| formula | space group | case | functional | remark | result | lab value |
|---|---|---|---|---|---|---|
| 3R-WS2 | - | - | GFN1-xTB (tight binding) | without LO-TO splitting | top optical phonon 445 cm-1 | WS2 (P63/mmc): highest zone-centre phonon = 438.3 cm⁻¹ (powder, 300 K, infrared reflectance) |
| K2SrCdSb2 (potassium strontium cadmium antimonide) | Pmc21, No. 26 | - | r2SCAN | - | lowest optical phonon at the zone centre (negative if imaginary) 49.21 cm⁻¹ | - |
| GeSb2Te4 | - | sheet | HSE06 | doubtful: the step to a band edge, which was taken from another method's bands, may not hold here | calculated band gap 0.57 eV | - |
| MoAs (molybdenum arsenide) | P63/mmc, No. 194 | - | r2SCAN | - | volume 16.2 Å³/atom | - |